Simulation summary

Formula & Space group & Case & Functional & Remark & Result & experimental value \\
\hline
NaLi2Zr3Rh3Sn3 & Imm2 & at 12 GPa & DFT (r2SCAN) & - & mean atomic volume 15.9 Å³ per atom & - \\
trigonal HfNbS$_{2}$Te$_{2}$ & #156 & - & rVV10 & - & E$_{f}$ -0.94 eV atom⁻¹ & - \\
tetragonal SrRuSn$_{3}$ & #107 & - & PET-OMat-S (machine-learned potential) & doubtful: the cell is unstable against strain in DFT & bulk modulus 59 GPa & - \\
tetragonal Ti$_{2}$ZnAl & #123 & - & hybrid DFT (HSE06) & - & elastic modulus C$_{13}$ 91.91 GPa; elastic modulus C$_{33}$ 158.1 GPa; elastic modulus C$_{44}$ 108.7 GPa; isotropic Poisson ratio (VRH) 0.276; polycrystalline longitudinal elastic wave velocity v$_{l}$ 6.327 km s⁻¹; polycrystalline transverse sound velocity 3.517 km s⁻¹ & - \\
Ca4GeP & P4/mmm & - & r2SCAN+rVV10 & - & theoretical band gap 0.00 eV & - \\
rhombohedral Li$_{2}$TlAsBr$_{6}$ & #148 & - & MACE-MPA-0 (machine-learned potential) & - & mean atomic volume 32.4 Å³ per atom & - \\
MgYSc2O & P4/mmm & - & SCAN & - & mean atomic volume 19.5 Å³ per atom & - \\
trigonal ZnSe & #156 & in the ZnS lattice & DFT (r2SCAN) & without LO-TO splitting & maximum zone-center phonon frequency (no LO-TO splitting) 294 1/cm & unstrained ZnSe (zinc blende, F-43m): highest zone-centre phonon = 205 cm⁻¹ (powder, 300 K, Raman scattering) \\
Hf2ZrIn9 & Fmmm & - & DFT (PBEsol) & - & polycrystalline longitudinal elastic wave velocity v$_{l}$ 4.122 km s⁻¹; polycrystalline transverse sound velocity 2.388 km s⁻¹; Debye temperature Θ$_{D}$ from the average sound velocity 283.2 K & - \\
orthorhombic La$_{2}$Ni$_{2}$Ga & #71 & - & PBEsol+U & - & mean atomic volume 19.7 Å³ per atom & - \\
trigonal GaAlAsSb & #156 & - & DFT-LDA & - & E$_{f}$ -0.25 eV atom⁻¹ & - \\
Ag$_{2}$GeS$_{4}$Zn & Pc, monoclinic & - & BEEF-vdW & - & E$_{f}$ -0.44 eV atom⁻¹ & Ag2GeS4Zn (phase not stated): formation enthalpy = -448.9 kJ/mol (298.15 K, from equilibrium with GeS, Ge and ZnS, extrapolated from about 500 K, EMF of galvanic cells) \\
3R graphite (C) & - & -2.4% equibiaxial strain in (0001) & r2SCAN+rVV10 & - & elastic strain energy 43.48 meV per atom; mean in-plane normal stress in the tension-positive convention -34.91 GPa & - \\
trigonal RbMgAsBr$_{6}$ & #149 & - & GW (G0W0 from r2SCAN) & - & theoretical band gap 4.94 eV & - \\
tetragonal Zr$_{2}$CoAl$_{8}$ & #123 & - & SCAN & - & E$_{f}$ -0.51 eV atom⁻¹ & - \\
orthorhombic MgPt$_{5}$ & #65 & - & MACE-MPA-0 (machine-learned potential) & without LO-TO splitting & maximum zone-center phonon frequency (no LO-TO splitting) 267 1/cm & - \\
HfPd2 & P6/mmm & - & DFT (PBEsol) & - & E$_{f}$ -0.53 eV atom⁻¹ & - \\
monoclinic CsRbHfBr$_{4}$I$_{2}$ & #8 & - & DFT (PBEsol) & - & highest zone-center phonon frequency of the computed cell 195.6 1/cm; energy of mixing ΔE$_{mix}$ (reference states: Rb$_{2}$HfBr$_{4}$I$_{2}$ and Cs$_{2}$HfBr$_{4}$I$_{2}$, both in space group C2/m) 1.954 meV per atom; isotropic shear modulus μ (Hill approximation) 3.73 GPa; Young's modulus (Voigt–Reuss–Hill average) 9.98 GPa; isotropic Poisson ratio (VRH) 0.339; polycrystalline longitudinal elastic wave velocity v$_{l}$ 1.778 km s⁻¹ & - \\
orthorhombic Cu$_{2}$ZnI$_{2}$Cl$_{2}$ & #35 & - & hybrid DFT (HSE06) & - & E$_{f}$ -0.74 eV atom⁻¹ & - \\
rutile SnO$_{2}$ & #136 & [001] axis strained uniaxially by +3.6% & r2SCANh & - & theoretical smallest direct gap 2.365 eV & SnO2 (P42/mnm): band gap = 3.6 eV (n-type) \\
K2HgSiS3Se & Cm & - & DFT (PBEsol) & - & E$_{f}$ -0.81 eV atom⁻¹ & - \\
Zr3S5Te & P3m1 & +3% uniaxial strain along [11-20] & DFT-LDA & - & mean density of states in a window of roughly ±0.2 eV centred on E$_{F}$ 0.217 states/eV per atom; elastic strain energy 6.515 meV per atom; stress along the uniaxial loading direction (positive for tension) 3.207 GPa & - \\
Ti6ZnTe2 & P-62m & - & PET-OMAD-S (machine-learned potential) & - & min. optical phonon freq. at Γ (imag. as negative) 104.4 1/cm & - \\
cubic MoFeCoPb & #216 & - & r2SCAN+rVV10 & - & mean density of states in a window of roughly ±0.2 eV centred on E$_{F}$ 0.853 states/eV per atom; average electron speed at the Fermi level 2.091 10⁵ m/s; degree of spin polarisation around E$_{F}$ 69.70 %; highest spin magnetic moment among all atomic sites 1.695 μ_B & - \\
Zr2CO & P4/mmm & - & hybrid DFT (HSE06) & - & bulk modulus 239 GPa & - \\
tetragonal Sr$_{2}$AgGa & #123 & - & DFT (r2SCAN) & - & mass density 4.973 g/cm^3; ⟨d$_{NN}$⟩ 3.367 Å; lattice parameter a 3.816 Å; c 8.092 Å; average distance from the Ga site to its 8 nearest neighbors 3.361 Å & - \\
rhombohedral BaTiO$_{3}$ & - & +2.4% equibiaxial strain in (0001) & PBEsol+U & - & theoretical smallest direct gap 1.963 eV & unstrained BaTiO3 (tetragonal, P4mm): smallest direct gap = 3.13 eV (single crystal, 298 K, from k^2 extrapolation, optical absorption edge) \\
orthorhombic InGa$_{3}$Al$_{2}$Sb$_{6}$ & #25 & - & DFT-LDA & - & E$_{f}$ -0.13 eV atom⁻¹ & - \\
tetragonal ordered Ge$_{0.1}$Si$_{0.9}$ & #82 & - & WC & - & mean atomic volume 20.6 Å³ per atom & - \\
orthorhombic ScCuHfS$_{4}$ & #74 & - & PET-OMAD-S (machine-learned potential) & - & min. optical phonon freq. at Γ (imag. as negative) 63.06 1/cm; average κ$_{L}$ at 300 K 3.516 W m⁻¹ K⁻¹; average κ$_{L}$ at 300 K (isotopically pure) 3.529 W m⁻¹ K⁻¹ & - \\
LaLuTa2O8 & C2 & - & LMBJ & - & orientationally averaged effective hole mass (harmonic average) 2.422 m_e & - \\
orthorhombic Ti$_{3}$Ru & #63 & - & optB88-vdW & - & E$_{f}$ -0.38 eV atom⁻¹ & - \\